Calculated properties

At the HSE06@PBE level, 3C-silicon carbide(110) surface (space group #216) (10.8 Å slab, dangling bonds saturated with H) shows a calculated smallest direct gap of 2.855 eV. In experiments on bulk SiC (cubic, F-43m), the smallest direct gap is 6.0 eV (300 K).

At the optB88-vdW level, an ultrathin sheet of BiSbSe2Te (space group #160) (thickness of 3 layers) shows a calculated smallest direct gap of 0.502 eV. Experimentally, bulk BiSbSe2Te (alloy, R-3m) has a band gap of 0.26 eV (5 K, onset of infrared transmittance).